Relaxed structures from a DFT study of interstitial Fe in MoTe2 (P63/mmc)

They can include metastable forms and reference structures, such as a clean host or a free molecule. Learned potentials proposed many of the starting structures, and made any amorphous part.

A periodic cell (FeMo18Te36, charge -1, net moment 1 μB), relaxed in HSE06 with forces of up to 0.11 eV/Å left:
55
Lattice="10.6266 0 0 5.3133 9.2029 0 0 0 14.1809" pbc="T T T"
Te 10.638 4.168 1.628
Te 8.955 7.125 1.651
Te 12.296 7.115 1.652
Te 1.788 1.036 1.806
Te 5.321 1.04 1.775
Te 8.828 1.029 1.8
Te 3.51 4.109 1.786
Te 7.167 4.121 1.781
Te 5.31 7.108 1.816
Mo 3.554 2.056 3.535
Mo 7.082 2.072 3.535
Mo 10.605 2.356 3.535
Mo 5.34 5.013 3.533
Mo 12.268 5.145 3.534
Mo 9.015 5.17 3.535
Mo 7.377 8.028 3.532
Mo 13.854 8.029 3.534
Mo 10.615 8.136 3.533
Fe 5.301 9.178 3.457
Te 1.773 1.024 5.242
Te 5.311 7.124 5.226
Te 5.32 1.04 5.296
Te 8.843 1.02 5.25
Te 3.513 4.109 5.285
Te 7.163 4.12 5.291
Te 10.637 4.166 5.444
Te 8.951 7.129 5.416
Te 12.297 7.116 5.417
Te 3.54 2.044 8.839
Te 7.084 2.045 8.842
Te 10.626 2.043 8.846
Te 5.313 5.112 8.841
Te 7.084 8.18 8.845
Te 10.626 8.186 8.85
Te 14.169 8.181 8.845
Te 8.852 5.112 8.851
Te 12.402 5.112 8.85
Mo 1.776 1.027 10.618
Mo 5.314 1.032 10.618
Mo 8.856 1.026 10.619
Mo 3.55 4.089 10.617
Mo 7.083 4.091 10.617
Mo 10.631 4.092 10.618
Mo 5.316 7.16 10.618
Mo 8.858 7.164 10.619
Mo 12.402 7.164 10.618
Te 3.54 2.045 12.396
Te 7.082 2.046 12.395
Te 10.626 2.043 12.391
Te 5.312 5.112 12.393
Te 8.852 5.111 12.385
Te 12.402 5.111 12.385
Te 7.082 8.18 12.392
Te 10.627 8.185 12.388
Te 14.169 8.179 12.393

A periodic cell (FeMo18Te36, charge +2, net moment 4 μB), relaxed in DD-RSH-CAM:
{"group": "P-1", "cell": {"a": 10.627, "b": 10.627, "c": 14.181, "alpha": 90.0, "beta": 90.0, "gamma": 120.0}, "sites": [["Fe", "1g", 0, 0.5, 0.5], ["Mo", "2i", 0.1103, 0.055, 0.7524], ["Mo", "2i", 0.1118, 0.3876, 0.7546], ["Mo", "2i", 0.1122, 0.7242, 0.7549], ["Mo", "2i", 0.2235, 0.9474, 0.2476], ["Mo", "2i", 0.2237, 0.2765, 0.2476], ["Mo", "2i", 0.2247, 0.6128, 0.2448], ["Mo", "2i", 0.4446, 0.055, 0.7526], ["Mo", "2i", 0.4446, 0.3894, 0.7525], ["Mo", "2i", 0.4472, 0.7233, 0.7524], ["Te", "2i", 0.1118, 0.0557, 0.1218], ["Te", "2i", 0.1118, 0.0557, 0.3734], ["Te", "2i", 0.1124, 0.3892, 0.3676], ["Te", "2i", 0.1125, 0.7244, 0.1211], ["Te", "2i", 0.1126, 0.3878, 0.1212], ["Te", "2i", 0.1128, 0.7232, 0.3682], ["Te", "2i", 0.2215, 0.2778, 0.6274], ["Te", "2i", 0.2217, 0.9444, 0.6274], ["Te", "2i", 0.2224, 0.2769, 0.8785], ["Te", "2i", 0.2225, 0.9462, 0.8787], ["Te", "2i", 0.2227, 0.6118, 0.6318], ["Te", "2i", 0.2238, 0.6119, 0.8787], ["Te", "2i", 0.4447, 0.0558, 0.1218], ["Te", "2i", 0.4448, 0.3886, 0.1218], ["Te", "2i", 0.4449, 0.3889, 0.3735], ["Te", "2i", 0.445, 0.0555, 0.3736], ["Te", "2i", 0.4452, 0.7224, 0.3724], ["Te", "2i", 0.4471, 0.7232, 0.1212]]}

A periodic cell (FeMo18Te36, charge +1, net moment 3 μB), relaxed in DD-RSH-CAM with forces of up to 0.11 eV/Å left:
55
Lattice="10.6266 0 0 5.3133 9.2029 0 0 0 14.1809" pbc="T T T"
Te 10.634 4.201 1.641
Te 8.953 7.11 1.636
Te 12.318 7.112 1.626
Te 7.111 4.106 1.74
Te 1.798 1.039 1.771
Te 5.316 1.021 1.758
Te 8.824 1.048 1.773
Te 3.539 4.096 1.754
Te 5.318 7.115 1.774
Mo 3.562 2.059 3.526
Mo 7.056 2.08 3.526
Mo 10.622 2.371 3.526
Mo 5.327 5.063 3.526
Mo 8.901 5.14 3.526
Mo 12.359 5.144 3.527
Mo 7.367 8.009 3.525
Mo 13.881 8.012 3.526
Mo 10.634 8.127 3.525
Fe 5.311 9.199 3.524
Te 1.798 1.038 5.28
Te 5.317 1.021 5.292
Te 8.824 1.047 5.279
Te 3.539 4.095 5.298
Te 7.111 4.105 5.312
Te 5.319 7.115 5.277
Te 10.634 4.201 5.412
Te 8.953 7.11 5.414
Te 12.319 7.112 5.425
Te 3.539 2.043 8.845
Te 7.083 2.043 8.847
Te 10.625 2.043 8.849
Te 5.311 5.111 8.845
Te 7.083 8.18 8.849
Te 14.169 8.182 8.849
Te 8.851 5.111 8.854
Te 12.4 5.111 8.852
Te 10.625 8.184 8.854
Mo 1.775 1.027 10.622
Mo 5.315 1.032 10.622
Mo 8.858 1.028 10.623
Mo 3.549 4.09 10.622
Mo 7.084 4.091 10.622
Mo 10.631 4.092 10.621
Mo 5.317 7.16 10.621
Mo 8.857 7.164 10.623
Mo 12.404 7.164 10.622
Te 3.539 2.043 12.399
Te 7.082 2.044 12.399
Te 10.625 2.044 12.396
Te 5.311 5.112 12.397
Te 8.851 5.109 12.39
Te 12.401 5.11 12.39
Te 7.082 8.18 12.395
Te 10.626 8.184 12.392
Te 14.17 8.18 12.395

A periodic cell (FeMo18Te36, net moment 2 μB), relaxed in DD-RSH-CAM with forces of up to 0.18 eV/Å left:
55
Lattice="10.6266 0 0 5.3133 9.2029 0 0 0 14.1809" pbc="T T T"
Te 10.637 4.199 1.642
Te 8.959 7.113 1.639
Te 12.303 7.105 1.639
Te 1.807 1.043 1.795
Te 5.317 1.025 1.761
Te 8.814 1.047 1.791
Te 3.539 4.096 1.764
Te 7.124 4.114 1.766
Te 5.313 7.106 1.789
Mo 3.573 2.064 3.534
Mo 7.052 2.078 3.534
Mo 10.616 2.379 3.533
Mo 5.325 5.063 3.534
Mo 12.344 5.134 3.534
Mo 8.937 5.157 3.534
Mo 7.371 7.998 3.53
Mo 13.869 8.003 3.532
Mo 10.62 8.129 3.533
Fe 15.931 9.194 3.468
Te 1.791 1.033 5.254
Te 5.318 1.025 5.307
Te 8.83 1.038 5.258
Te 3.54 4.095 5.306
Te 7.123 4.112 5.303
Te 5.315 7.125 5.257
Te 10.637 4.197 5.426
Te 8.955 7.115 5.426
Te 12.305 7.107 5.428
Te 3.539 2.043 8.84
Te 7.083 2.044 8.842
Te 10.625 2.043 8.844
Te 5.312 5.111 8.84
Te 8.851 5.112 8.849
Te 12.401 5.112 8.848
Te 7.082 8.18 8.844
Te 10.626 8.185 8.85
Te 14.169 8.181 8.844
Mo 1.775 1.027 10.619
Mo 5.315 1.033 10.618
Mo 8.857 1.028 10.62
Mo 3.549 4.089 10.618
Mo 7.084 4.091 10.618
Mo 10.631 4.092 10.617
Mo 5.317 7.16 10.618
Mo 8.857 7.164 10.62
Mo 12.404 7.164 10.618
Te 3.539 2.044 12.396
Te 7.082 2.045 12.396
Te 10.625 2.044 12.393
Te 5.312 5.111 12.394
Te 8.852 5.11 12.387
Te 12.401 5.11 12.387
Te 7.082 8.18 12.393
Te 10.627 8.184 12.389
Te 14.17 8.18 12.393

A periodic cell (FeMo18Te36, charge +4), relaxed in DD-RSH-CAM:
55
Lattice="10.6266 0 0 5.3133 9.2029 0 0 0 14.1809" pbc="T T T"
Fe 3.56 2.003 0.502
Te 8.857 1.028 1.922
Te 7.1 4.101 1.919
Te 10.61 4.105 1.908
Te 3.532 4.198 1.946
Te 8.857 7.145 1.903
Te 5.313 7.154 1.921
Te 12.396 7.154 1.916
Te 1.678 0.984 1.974
Te 5.414 0.966 1.969
Mo 3.54 2.047 3.664
Mo 7.11 2.066 3.716
Mo 10.592 2.075 3.716
Mo 5.333 5.112 3.71
Mo 8.857 5.12 3.704
Mo 12.363 5.116 3.714
Mo 7.091 8.142 3.709
Mo 10.613 8.138 3.712
Mo 14.161 8.176 3.712
Te 1.78 1.031 5.441
Te 5.312 1.026 5.441
Te 3.545 4.084 5.447
Te 8.859 1.024 5.483
Te 7.099 4.105 5.481
Te 10.618 4.104 5.49
Te 5.316 7.157 5.474
Te 8.857 7.151 5.491
Te 12.4 7.156 5.48
Te 7.091 2.049 8.702
Te 10.609 2.046 8.702
Te 5.318 5.12 8.705
Te 12.384 5.122 8.703
Te 7.074 8.168 8.703
Te 10.628 8.163 8.7
Te 3.539 2.043 8.757
Te 8.853 5.113 8.765
Te 14.163 8.178 8.758
Mo 1.711 0.991 10.458
Mo 5.383 0.983 10.457
Mo 8.857 1.058 10.479
Mo 7.058 4.077 10.479
Mo 10.665 4.075 10.478
Mo 3.544 4.169 10.462
Mo 5.343 7.146 10.481
Mo 12.373 7.145 10.481
Mo 8.86 7.203 10.478
Te 3.545 2.039 12.094
Te 8.857 5.112 12.239
Te 14.167 8.178 12.245
Te 7.088 2.04 12.277
Te 10.622 2.039 12.276
Te 5.315 5.118 12.279
Te 12.396 5.119 12.284
Te 7.079 8.18 12.277
Te 10.634 8.172 12.283

A periodic cell (FeMo18Te36, charge -2), relaxed in DD-RSH-CAM with forces of up to 0.34 eV/Å left:
55
Lattice="10.6266 0 0 5.3133 9.2029 0 0 0 14.1809" pbc="T T T"
Te 8.782 1.073 1.747
Te 10.64 4.204 1.671
Te 5.318 7.062 1.749
Te 8.957 7.117 1.666
Te 12.324 7.118 1.672
Te 5.317 1.015 1.802
Te 1.834 1.059 1.766
Te 3.532 4.102 1.806
Te 7.124 4.111 1.801
Fe 15.923 9.188 3.171
Mo 10.609 2.385 3.549
Mo 7.372 7.993 3.549
Mo 3.567 2.06 3.554
Mo 7.06 2.064 3.561
Mo 5.32 5.074 3.564
Mo 12.334 5.148 3.566
Mo 8.956 5.171 3.558
Mo 13.875 8.005 3.575
Mo 10.625 8.113 3.563
Te 1.729 0.999 5.196
Te 8.885 1.01 5.216
Te 5.319 7.186 5.217
Te 5.314 1.022 5.33
Te 3.537 4.092 5.333
Te 7.121 4.109 5.32
Te 10.636 4.179 5.446
Te 8.938 7.122 5.446
Te 12.314 7.112 5.465
Te 3.541 2.043 8.831
Te 7.084 2.043 8.831
Te 10.625 2.042 8.839
Te 5.311 5.113 8.83
Te 8.85 5.112 8.844
Te 12.401 5.112 8.841
Te 7.082 8.181 8.837
Te 10.626 8.184 8.848
Te 14.17 8.182 8.837
Mo 1.778 1.025 10.619
Mo 5.315 1.034 10.616
Mo 8.856 1.027 10.619
Mo 3.548 4.09 10.614
Mo 7.083 4.089 10.614
Mo 10.629 4.093 10.617
Mo 5.317 7.16 10.617
Mo 8.854 7.161 10.619
Mo 12.406 7.162 10.617
Te 3.544 2.048 12.399
Te 7.081 2.046 12.4
Te 10.625 2.045 12.396
Te 5.311 5.11 12.396
Te 8.85 5.109 12.391
Te 12.402 5.111 12.391
Te 7.082 8.18 12.398
Te 10.629 8.184 12.393
Te 14.17 8.18 12.397

A periodic cell (FeMo18Te36, charge -2, net moment 6 μB), relaxed in DD-RSH-CAM with forces of up to 0.26 eV/Å left:
55
Lattice="10.6266 0 0 5.3133 9.2029 0 0 0 14.1809" pbc="T T T"
Te 10.637 4.198 1.631
Te 8.954 7.111 1.626
Te 12.316 7.112 1.613
Te 1.787 1.032 1.81
Te 5.317 0.999 1.771
Te 8.838 1.046 1.805
Te 3.52 4.111 1.768
Te 7.125 4.115 1.758
Te 5.323 7.128 1.805
Mo 3.567 2.064 3.523
Mo 7.053 2.076 3.523
Mo 10.619 2.406 3.531
Mo 5.322 5.067 3.525
Mo 8.95 5.166 3.525
Mo 12.315 5.171 3.528
Mo 7.395 7.985 3.528
Mo 13.846 7.989 3.53
Mo 10.634 8.078 3.525
Fe 15.929 9.191 3.586
Te 1.804 1.042 5.259
Te 5.317 1.002 5.275
Te 8.82 1.052 5.265
Te 3.523 4.106 5.282
Te 7.125 4.114 5.287
Te 5.321 7.11 5.268
Te 10.637 4.202 5.426
Te 8.957 7.109 5.427
Te 12.312 7.111 5.443
Te 3.547 2.06 8.837
Te 7.105 2.053 8.812
Te 10.616 2.054 8.837
Te 5.324 5.109 8.841
Te 8.839 5.065 8.79
Te 14.172 8.183 8.845
Te 12.391 5.108 8.862
Te 7.098 8.183 8.864
Te 10.592 8.2 8.893
Mo 8.855 1.039 10.618
Mo 1.759 1.073 10.617
Mo 5.367 1.117 10.621
Mo 3.567 4.099 10.619
Mo 7.107 4.081 10.619
Mo 10.582 4.097 10.616
Mo 8.835 7.019 10.617
Mo 5.315 7.148 10.614
Mo 12.41 7.162 10.616
Te 10.593 8.195 12.344
Te 3.543 2.059 12.402
Te 7.109 2.053 12.428
Te 10.617 2.055 12.396
Te 5.324 5.114 12.394
Te 8.843 5.066 12.445
Te 12.389 5.108 12.371
Te 7.097 8.183 12.367
Te 14.173 8.181 12.386

A periodic cell (FeMo18Te36, charge -1, net moment 1 μB), relaxed in DD-RSH-CAM with forces of up to 0.13 eV/Å left:
55
Lattice="10.6266 0 0 5.3133 9.2029 0 0 0 14.1809" pbc="T T T"
Te 10.636 4.18 1.62
Te 8.963 7.125 1.631
Te 12.299 7.117 1.633
Te 1.805 1.049 1.788
Te 5.32 1.037 1.771
Te 8.808 1.046 1.784
Te 3.503 4.103 1.774
Te 7.164 4.12 1.775
Te 5.317 7.075 1.807
Mo 3.558 2.059 3.535
Mo 7.074 2.079 3.536
Mo 10.604 2.385 3.532
Mo 5.327 4.982 3.535
Mo 9.012 5.178 3.535
Mo 12.272 5.151 3.534
Mo 7.418 8.025 3.531
Mo 13.828 8.023 3.533
Mo 10.619 8.132 3.533
Fe 5.303 9.176 3.461
Te 5.317 7.097 5.235
Te 1.787 1.035 5.258
Te 5.32 1.036 5.3
Te 8.826 1.034 5.264
Te 3.503 4.102 5.298
Te 7.162 4.119 5.298
Te 10.634 4.176 5.449
Te 8.959 7.128 5.435
Te 12.299 7.117 5.435
Te 3.54 2.044 8.835
Te 7.083 2.044 8.838
Te 10.625 2.043 8.842
Te 5.313 5.111 8.836
Te 8.851 5.112 8.849
Te 12.402 5.113 8.847
Te 7.083 8.18 8.841
Te 10.626 8.186 8.847
Te 14.169 8.181 8.841
Mo 1.776 1.027 10.618
Mo 5.314 1.033 10.618
Mo 8.856 1.027 10.62
Mo 3.551 4.089 10.617
Mo 7.082 4.091 10.617
Mo 10.631 4.091 10.618
Mo 5.317 7.159 10.618
Mo 8.858 7.165 10.619
Mo 12.402 7.165 10.619
Te 3.54 2.045 12.4
Te 7.081 2.046 12.399
Te 10.625 2.043 12.395
Te 5.312 5.111 12.398
Te 8.851 5.111 12.388
Te 12.403 5.111 12.388
Te 7.082 8.18 12.396
Te 10.627 8.186 12.392
Te 14.17 8.179 12.397

A periodic cell (FeMo18Te36, charge -1, net moment 5 μB), relaxed in HSE06:
55
Lattice="10.6266 0 0 5.3133 9.2029 0 0 0 14.1809" pbc="T T T"
Te 10.636 4.195 1.628
Te 8.953 7.113 1.628
Te 12.306 7.104 1.634
Te 1.779 1.029 1.819
Te 5.318 1.001 1.782
Te 8.845 1.034 1.809
Te 3.522 4.109 1.78
Te 7.141 4.125 1.785
Te 5.316 7.141 1.808
Mo 3.567 2.063 3.528
Mo 7.06 2.065 3.528
Mo 10.606 2.413 3.533
Mo 5.316 5.078 3.529
Mo 8.981 5.182 3.531
Mo 12.304 5.156 3.531
Mo 7.393 7.973 3.53
Mo 13.85 7.99 3.531
Mo 10.621 8.078 3.53
Fe 15.935 9.198 3.513
Te 1.781 1.029 5.236
Te 8.842 1.032 5.246
Te 5.316 7.14 5.248
Te 5.318 1.002 5.276
Te 3.523 4.107 5.281
Te 7.14 4.123 5.276
Te 10.637 4.196 5.435
Te 8.952 7.114 5.433
Te 12.306 7.105 5.428
Te 3.541 2.044 8.841
Te 7.083 2.045 8.842
Te 10.625 2.043 8.846
Te 5.313 5.111 8.841
Te 7.083 8.181 8.846
Te 14.169 8.181 8.847
Te 8.851 5.111 8.851
Te 12.401 5.112 8.85
Te 10.626 8.185 8.852
Mo 1.775 1.026 10.619
Mo 5.315 1.032 10.619
Mo 8.856 1.028 10.62
Mo 3.55 4.09 10.618
Mo 7.082 4.09 10.618
Mo 10.631 4.091 10.618
Mo 5.317 7.157 10.617
Mo 8.857 7.164 10.619
Mo 12.403 7.163 10.619
Te 3.541 2.045 12.395
Te 7.082 2.046 12.396
Te 10.626 2.044 12.392
Te 5.312 5.111 12.394
Te 8.851 5.11 12.386
Te 12.402 5.11 12.385
Te 7.082 8.18 12.391
Te 10.627 8.184 12.387
Te 14.17 8.18 12.39

A periodic cell (FeMo18Te36, net moment 2 μB), relaxed in HSE06:
55
Lattice="10.6266 0 0 5.3133 9.2029 0 0 0 14.1809" pbc="T T T"
Te 10.638 4.189 1.678
Te 8.949 7.119 1.678
Te 12.307 7.108 1.676
Te 1.78 1.026 1.847
Te 5.318 1.028 1.787
Te 8.842 1.029 1.844
Te 3.542 4.095 1.789
Te 7.123 4.112 1.794
Te 5.314 7.141 1.844
Mo 3.57 2.062 3.557
Mo 7.057 2.075 3.557
Mo 10.616 2.356 3.557
Mo 5.325 5.069 3.557
Mo 12.345 5.132 3.556
Mo 8.94 5.158 3.556
Mo 7.352 8.009 3.56
Mo 13.886 8.013 3.558
Mo 10.619 8.132 3.558
Fe 15.931 9.193 3.624
Te 1.793 1.034 5.285
Te 5.317 1.027 5.326
Te 8.829 1.037 5.289
Te 3.54 4.096 5.322
Te 7.124 4.114 5.318
Te 5.312 7.124 5.29
Te 10.637 4.192 5.434
Te 8.953 7.116 5.437
Te 12.305 7.106 5.436
Te 3.539 2.044 8.879
Te 7.082 2.045 8.88
Te 10.626 2.045 8.883
Te 5.312 5.111 8.882
Te 8.852 5.11 8.887
Te 12.401 5.11 8.888
Te 7.082 8.18 8.882
Te 10.627 8.184 8.886
Te 14.17 8.18 8.882
Mo 1.775 1.026 10.653
Mo 5.315 1.032 10.653
Mo 8.858 1.027 10.652
Mo 3.549 4.089 10.654
Mo 7.085 4.092 10.653
Mo 10.631 4.092 10.654
Mo 5.317 7.16 10.653
Mo 8.858 7.163 10.652
Mo 12.404 7.163 10.653
Te 3.539 2.043 12.427
Te 7.084 2.044 12.425
Te 10.625 2.043 12.424
Te 5.312 5.112 12.426
Te 8.852 5.112 12.418
Te 12.401 5.112 12.42
Te 7.083 8.18 12.423
Te 10.626 8.185 12.418
Te 14.169 8.181 12.423

A periodic cell (FeMo18Te36, charge -1, net moment 3 μB), relaxed in DD-RSH-CAM with forces of up to 0.16 eV/Å left:
55
Lattice="10.6266 0 0 5.3133 9.2029 0 0 0 14.1809" pbc="T T T"
Te 10.645 4.182 1.611
Te 8.956 7.126 1.614
Te 12.287 7.098 1.644
Te 1.796 1.036 1.816
Te 5.317 1.029 1.758
Te 8.815 1.031 1.805
Te 3.531 4.098 1.76
Te 7.166 4.138 1.796
Te 5.304 7.111 1.8
Mo 3.579 2.071 3.532
Mo 7.051 2.066 3.532
Mo 10.587 2.409 3.532
Mo 5.306 5.062 3.532
Mo 12.31 5.118 3.531
Mo 9.036 5.208 3.532
Mo 7.386 7.956 3.529
Mo 13.852 7.986 3.531
Mo 10.594 8.125 3.531
Fe 5.317 9.198 3.502
Te 1.787 1.029 5.237
Te 5.317 1.03 5.305
Te 8.821 1.026 5.251
Te 3.53 4.098 5.305
Te 7.166 4.138 5.268
Te 5.305 7.119 5.254
Te 8.954 7.128 5.447
Te 12.287 7.099 5.419
Te 10.645 4.183 5.453
Te 3.539 2.043 8.836
Te 7.084 2.045 8.836
Te 10.624 2.042 8.84
Te 5.313 5.11 8.835
Te 8.851 5.112 8.848
Te 12.402 5.112 8.846
Te 7.082 8.18 8.84
Te 10.626 8.186 8.847
Te 14.168 8.181 8.841
Mo 1.774 1.026 10.618
Mo 5.316 1.033 10.618
Mo 8.855 1.028 10.619
Mo 3.55 4.09 10.618
Mo 7.082 4.09 10.618
Mo 10.631 4.09 10.617
Mo 5.316 7.157 10.617
Mo 8.857 7.165 10.619
Mo 12.402 7.162 10.618
Te 3.539 2.044 12.399
Te 7.082 2.046 12.401
Te 10.625 2.043 12.396
Te 5.313 5.112 12.399
Te 8.852 5.11 12.388
Te 12.402 5.11 12.389
Te 7.08 8.18 12.395
Te 10.628 8.185 12.391
Te 14.169 8.179 12.395

A periodic cell (FeMo18Te36, charge -1, net moment 5 μB), relaxed in DD-RSH-CAM with forces of up to 0.10 eV/Å left:
55
Lattice="10.6266 0 0 5.3133 9.2029 0 0 0 14.1809" pbc="T T T"
Te 10.636 4.202 1.625
Te 8.956 7.11 1.623
Te 12.308 7.105 1.619
Te 1.803 1.043 1.803
Te 5.318 0.998 1.775
Te 8.824 1.049 1.791
Te 3.524 4.109 1.774
Te 7.131 4.12 1.778
Te 5.318 7.116 1.791
Mo 3.577 2.066 3.53
Mo 7.055 2.064 3.53
Mo 10.607 2.421 3.53
Mo 5.314 5.078 3.532
Mo 8.964 5.175 3.53
Mo 12.312 5.16 3.531
Mo 7.4 7.97 3.528
Mo 13.841 7.985 3.528
Mo 10.626 8.077 3.529
Fe 15.932 9.196 3.513
Te 1.798 1.04 5.251
Te 5.319 0.998 5.283
Te 8.829 1.043 5.261
Te 3.523 4.109 5.289
Te 7.132 4.118 5.284
Te 5.317 7.123 5.264
Te 10.636 4.201 5.435
Te 8.954 7.111 5.436
Te 12.309 7.107 5.44
Te 3.541 2.043 8.837
Te 7.083 2.044 8.838
Te 10.625 2.042 8.843
Te 5.312 5.11 8.837
Te 8.85 5.111 8.848
Te 12.401 5.112 8.847
Te 7.082 8.181 8.842
Te 10.626 8.185 8.849
Te 14.169 8.182 8.843
Mo 1.775 1.027 10.619
Mo 5.315 1.032 10.62
Mo 8.856 1.029 10.62
Mo 3.55 4.089 10.618
Mo 7.082 4.09 10.619
Mo 10.63 4.091 10.618
Mo 5.317 7.157 10.617
Mo 8.856 7.164 10.62
Mo 12.404 7.163 10.619
Te 3.541 2.045 12.4
Te 7.082 2.046 12.401
Te 10.626 2.043 12.396
Te 5.312 5.111 12.399
Te 8.851 5.109 12.39
Te 12.402 5.11 12.389
Te 7.081 8.181 12.395
Te 10.627 8.184 12.391
Te 14.17 8.18 12.395

A periodic cell (FeMo18Te36, charge -2, net moment 6 μB), relaxed in DD-RSH-CAM with forces of up to 0.12 eV/Å left:
55
Lattice="10.6266 0 0 5.3133 9.2029 0 0 0 14.1809" pbc="T T T"
Te 10.647 4.183 1.6
Te 8.952 7.13 1.599
Te 12.284 7.094 1.639
Te 5.315 1.025 1.748
Te 1.789 1.034 1.818
Te 8.817 1.024 1.801
Te 3.532 4.096 1.753
Te 7.175 4.142 1.8
Te 5.301 7.117 1.797
Mo 3.584 2.07 3.525
Mo 7.048 2.057 3.524
Mo 10.579 2.415 3.527
Mo 5.302 5.067 3.525
Mo 12.314 5.11 3.526
Mo 9.05 5.222 3.526
Mo 7.386 7.95 3.523
Mo 13.851 7.986 3.524
Mo 10.586 8.125 3.524
Fe 5.318 9.201 3.539
Te 1.793 1.034 5.236
Te 5.317 1.026 5.3
Te 8.813 1.026 5.254
Te 3.532 4.096 5.298
Te 7.175 4.141 5.25
Te 5.302 7.114 5.255
Te 8.951 7.132 5.449
Te 12.283 7.096 5.41
Te 10.647 4.185 5.453
Te 3.573 2.053 8.806
Te 7.07 2.056 8.834
Te 10.621 2.058 8.846
Te 5.312 5.056 8.776
Te 8.838 5.112 8.861
Te 12.416 5.11 8.867
Te 7.042 8.2 8.901
Te 10.624 8.184 8.854
Te 14.185 8.186 8.874
Mo 5.314 1.037 10.623
Mo 1.838 1.131 10.622
Mo 8.82 1.083 10.623
Mo 3.595 4.071 10.622
Mo 7.047 4.094 10.622
Mo 10.629 4.099 10.62
Mo 5.292 6.99 10.62
Mo 8.866 7.158 10.623
Mo 12.395 7.165 10.622
Te 7.041 8.199 12.344
Te 3.573 2.054 12.439
Te 7.069 2.057 12.411
Te 10.622 2.06 12.397
Te 8.839 5.11 12.383
Te 12.416 5.108 12.374
Te 10.625 8.183 12.392
Te 14.186 8.185 12.369
Te 5.313 5.059 12.466

A periodic cell (FeMo18Te36, net moment 2 μB), relaxed in DD-RSH-CAM:
55
Lattice="10.6266 0 0 5.3133 9.2029 0 0 0 14.1809" pbc="T T T"
Te 10.637 4.19 1.667
Te 8.952 7.116 1.664
Te 12.308 7.108 1.663
Te 1.795 1.037 1.835
Te 5.317 1.024 1.781
Te 8.825 1.042 1.831
Te 3.538 4.098 1.784
Te 7.125 4.114 1.785
Te 5.314 7.119 1.829
Mo 3.577 2.067 3.556
Mo 7.051 2.082 3.556
Mo 10.616 2.383 3.562
Mo 5.327 5.061 3.556
Mo 12.339 5.135 3.558
Mo 8.943 5.16 3.558
Mo 7.374 7.995 3.559
Mo 13.865 8 3.559
Mo 10.619 8.125 3.557
Fe 15.931 9.193 3.618
Te 1.814 1.045 5.299
Te 5.318 1.024 5.329
Te 8.806 1.05 5.304
Te 3.538 4.097 5.329
Te 7.126 4.114 5.327
Te 5.315 7.097 5.304
Te 10.637 4.195 5.452
Te 8.953 7.116 5.45
Te 12.305 7.107 5.452
Te 3.54 2.044 8.874
Te 7.083 2.045 8.875
Te 10.625 2.043 8.877
Te 5.312 5.11 8.874
Te 8.851 5.111 8.884
Te 12.401 5.111 8.882
Te 7.083 8.18 8.876
Te 10.626 8.185 8.884
Te 14.169 8.181 8.876
Mo 1.775 1.027 10.652
Mo 5.315 1.032 10.653
Mo 8.857 1.027 10.653
Mo 3.55 4.089 10.653
Mo 7.083 4.091 10.653
Mo 10.63 4.091 10.652
Mo 5.317 7.159 10.651
Mo 8.857 7.164 10.653
Mo 12.404 7.163 10.652
Te 3.539 2.043 12.433
Te 7.083 2.045 12.432
Te 10.625 2.044 12.429
Te 5.312 5.112 12.431
Te 8.852 5.11 12.421
Te 12.401 5.11 12.421
Te 7.081 8.18 12.428
Te 10.627 8.184 12.423
Te 14.17 8.18 12.428

A periodic cell (FeMo18Te36, atomic moments summing to 1.9 μB), relaxed in r2SCAN+rVV10:
55
Lattice="10.6266 0 0 5.3133 9.2029 0 0 0 14.1809" pbc="T T T"
Te 12.314 7.113 1.65
Te 10.637 4.18 1.652
Te 8.941 7.123 1.653
Te 1.772 1.022 1.824
Te 5.318 1.03 1.762
Te 8.852 1.024 1.821
Te 3.545 4.094 1.762
Te 7.12 4.11 1.766
Te 5.314 7.154 1.822
Mo 3.566 2.06 3.557
Mo 7.064 2.073 3.558
Mo 10.618 2.356 3.554
Mo 5.327 5.077 3.557
Mo 12.345 5.132 3.555
Mo 8.937 5.157 3.555
Mo 7.354 8.011 3.557
Mo 13.883 8.012 3.556
Mo 10.619 8.131 3.557
Fe 15.929 9.193 3.628
Te 1.783 1.028 5.309
Te 8.841 1.028 5.314
Te 3.543 4.095 5.347
Te 7.122 4.112 5.346
Te 5.312 7.139 5.315
Te 5.318 1.029 5.351
Te 10.637 4.18 5.456
Te 8.944 7.121 5.46
Te 12.314 7.11 5.459
Te 3.539 2.044 8.855
Te 7.083 2.045 8.855
Te 10.626 2.043 8.858
Te 5.312 5.113 8.857
Te 8.852 5.11 8.866
Te 12.402 5.109 8.866
Te 7.081 8.18 8.858
Te 10.627 8.185 8.865
Te 14.17 8.18 8.858
Mo 1.774 1.026 10.654
Mo 5.314 1.034 10.654
Mo 8.857 1.027 10.652
Mo 3.55 4.088 10.654
Mo 7.082 4.09 10.654
Mo 10.63 4.091 10.654
Mo 5.316 7.159 10.654
Mo 8.855 7.163 10.652
Mo 12.404 7.163 10.653
Te 10.625 2.043 12.449
Te 8.851 5.112 12.44
Te 12.402 5.111 12.441
Te 7.082 8.18 12.449
Te 10.626 8.186 12.439
Te 14.169 8.181 12.449
Te 3.538 2.043 12.454
Te 7.085 2.044 12.451
Te 5.312 5.112 12.453
